First-principles data

At the PBE level, K3NaS2O8 (P-3m1) shows a theoretical direct gap E_g,dir of 5.735 eV. According to r2SCAN, WC-type MoN (P-6m2) (+2.4% biaxial strain in the (0001) plane, other dimensions held) has a mean nearest-neighbour (NN) spacing of 2.209 Å, a shortest N nearest-neighbour distance of 2.209 Å and a largest N–ligand distance in the first coordination shell of 2.209 Å. At the PBEsol level, a sheet of Hf2Se3S (-1.6% uniaxial strain along a shortest lattice vector) shows a lattice constant a of 3.626 Å, a b of 6.386 Å, a mean nearest-neighbour (NN) spacing of 2.588 Å, an out-of-plane distance between the outermost atoms of 3.209 Å, a shortest Se nearest-neighbour distance of 2.643 Å and a largest Se–ligand distance in the first coordination shell of 2.665 Å. According to LDA, CoSi (P6_3/mmc) (remark: doubtful: it includes the strain energy of another functional's geometry) has an energy per atom referenced to the P213 structure of 774.1 meV atom⁻¹. According to SevenNet-0+D3(BJ) (machine-learned potential), YScAl2O6 (P2_1/c) (remark: without LO-TO splitting) has a highest-frequency Γ mode without LO–TO splitting of 820 cm⁻¹. According to PBEsol, Hf2ZrNb2N5 (Immm) (biaxially strained by +0.75% in the (001) plane) has a strain-induced change in total energy of 2.031 meV atom⁻¹ and a half-trace of the in-plane stress tensor (compression negative) of 3.941 GPa. At the PBE level, orthorhombic Ag3Sn (biaxially strained by +4.5% in the (010) plane) (remark: doubtful) shows a strain-induced change in total energy of 28.76 meV atom⁻¹. At the rVV10 level, V3S4Se2 (P-3m1) (lattice fixed to that of Sn3S4Se2) shows a min. optical phonon freq. at Γ (imag. as negative) of -193.4 cm⁻¹. According to PBE, PbCd2SSe2 (P-3m1) (biaxially strained by +3.6% in the (0001) plane) has a lattice strain perpendicular to the (0001) planes of -3.405 %. According to PET-OMAD-S (machine-learned potential), YSc4InN6 (C2/m) has a min. optical phonon freq. at Γ (imag. as negative) of 134.0 cm⁻¹. At the PBEsol level, KGaSnO4 (P6_3) shows a ρ of 3.854 g/cc, a mean nearest-neighbour (NN) spacing of 1.992 Å, a lattice constant a of 5.485 Å, a c-axis lattice parameter of 9.643 Å and a mean distance between the tin site and the 4 closest atoms of 1.950 Å. According to LDA, zinc-blende BN (pressurized to 4.5 GPa) has a theoretical direct gap E_g,dir of 8.768 eV. Measurements on BN (hexagonal (h-BN), P63/mmc) find a smallest direct gap of 6.4 eV (film, 300 K, photocurrent spectroscopy). According to PBEsol, anatase TiO2 (under uniaxial strain of -1% in the [110] direction) has a lattice constant a of 3.754 Å, a c-axis lattice parameter of 9.594 Å, a ρ of 3.923 g/cc, a mean nearest-neighbour (NN) spacing of 1.922 Å, a shortest O nearest-neighbour distance of 1.922 Å and a largest O–ligand distance in the first coordination shell of 1.984 Å. As measured, unstrained TiO2 (anatase, I41/amd) has a = 3.78, c = 9.51 Å (300 K) and a density of 3.9 g/cm³. According to LDA, ordered Sn0.5Ge0.5O (Cmc2_1) has a volume of 15.2 A^3/atom. At the PBE level, Na3HF2 (C2/m) (+1.6% [100] uniaxial strain, lateral dimensions fixed) shows an electron band mass of 1.02 m_0. According to r2SCAN, WC (P6_3mc) has a density of states N(E) averaged over approximately E_F ± 0.2 eV of 0.365 states/eV per atom. According to PBEsol, ScMn4Al8 (I4/mmm) (under uniaxial strain of +1.5% in the [100] direction) has a density of states N(E) averaged over approximately E_F ± 0.4 eV of 0.657 states/eV per atom, a strain-induced change in total energy of 2.530 meV atom⁻¹ and a uniaxial stress σ (positive in tension) of 3.981 GPa. According to PBE+U, GdIr3Ga7 (R-3c) has a maximum local spin moment of 6.910 μB. At the MACE-MPA-0 (machine-learned potential) level, cubic BaTiO3 (Pm-3m) (biaxially strained by +0.8% in the (001) plane) shows a volume of 13.2 A^3/atom. Experiment gives unstrained BaTiO3 (Pm-3m) a volume of 12.89 Å³/atom (diffraction). At the PET-OMAD-S (machine-learned potential) level, Hf3Ti2Si3 (P6_3/mcm) (remark: without LO-TO splitting) shows a highest-frequency Γ mode without LO–TO splitting of 360 cm⁻¹. At the SCAN level, BaSrZr2O6 (P4/mmm) (remark: doubtful: it includes the strain energy of another functional's geometry) shows a formation energy per atom of -3.66 eV/atom. At the r2SCAN level, an isolated sheet of GeSe (-2% in-plane uniaxial strain perpendicular to the shortest lattice vector) shows an IP of 4.28 eV. According to PBE, HfZrO4 (C2/m) has an electron band mass of 2.78 m_0. At the PBEsol level, BeGeP2 (I-42d) (under uniaxial strain of +3% in the [001] direction) shows a volume of 17.6 A^3/atom.